First-principles data

We ran r2SCAN meta-GGA on rubidium copper oxide (Rb3CuO3) (P63/m) and found that its calculated minimum direct band gap is 0.90 eV.
We ran HSEsol on MgAl2S4 (Pnma) and found that its calculated minimum direct band gap is 3.99 eV, its crystal density is 2.61 g/cm3 and its energy above the convex hull of competing phases is -23 meV per atom. As measured, it has an optical gap of 4.33 eV (at 13 K, by optical absorption, on a single crystal).
We ran HSE06 hybrid DFT on ZB indium monoarsenide and found that its calculated minimum direct band gap is 0.43 eV. Experimentally, it has a band gap of 0.35 eV (298 K).
When barium protactinium titanium oxide (Ba2PaTiO6) (Fm-3m) is calculated with r2SCAN meta-GGA, the calculated minimum direct band gap is 0.40 eV.